Computed values

Cd3Zn2S3Se2 [R3m], (11-20) surface, 6.1 Å film by SCAN (remark: doubtful: it includes the strain energy of another functional's geometry) => surface energy σ 0.48 J m-2
TiCl4 [C2/c] by LDA => average volume per atom 22.1 A^3/atom [measured: TiCl4 (P21/c): volume = 29.62 Å³/atom (150 K, diffraction)]
CoPt2Cu [Pmmm], neutral Pt vacancy, 32-atom cell by PBEsol => DOS within ~0.4 eV of EF 0.998 states/eV per atom, DOS spin polarization near EF -49.42 %, total magnetization of the cell 21.13 μB, largest on-site spin moment 2.023 μB
CuAuSn [I4/mmm], (100) surface, 8.1 Å film by r2SCAN (remark: doubtful: the k-mesh, or the interpolation on it, may be too coarse) => DOS within ~0.2 eV of EF 0.292 states/eV per atom
alpha-LiAlO2, neutral Li-site vacancy (VLi), 28-atom cell, from the pure elements by r²SCAN+D4 (remark: doubtful: it includes the strain energy of another functional's geometry) => E_form 5.48 eV
Sn2Se3S, 2D slab by PET-MAD-S 1.6+D3(BJ) (machine-learned potential) (remark: doubtful: the cell and its end members may not have kept one structure) => mixing energy relative to isostructural SnS2 and SnSe2 sheets 4.795 meV/atom
ferroelectric orthorhombic ZrO2, N replacing O (NO) (3-fold site), 1 in 16 by HSE06@PBE (remark: doubtful: differences from other cells or methods may come from unequal k-meshes, smearings or other settings) => largest on-site spin moment 0.265 μB
FeCoNi [Imm2], (010) surface, 8.7 Å film by PW91 => DOS within ~0.2 eV of EF 1.097 states/eV per atom, DOS spin polarization near EF -68.61 %, largest on-site spin moment 2.901 μB
(100)-oriented Zn3STe2 surface [I-4m2, no. 119], 4.2 Å film by HSE06 => electron affinity χ 3.03 eV
W2Mo2S7Se [Cm, no. 8] by HSE06@PBE => theoretical widest band gap in the vicinity of the Fermi level 1.318 eV, theoretical occupied-unoccupied gap 1.318 eV
YNbO4 [P2/c, no. 13] by SCAN (remark: doubtful: it includes the strain energy of another functional's geometry) => formation energy from the elements -3.44 eV/atom
Ge3Si [P3m1, no. 156], neutral Si on the Ge site (SiGe) (site 3 of 9), 36-atom cell, Ge-rich by PBEsol => E_form -0.10 eV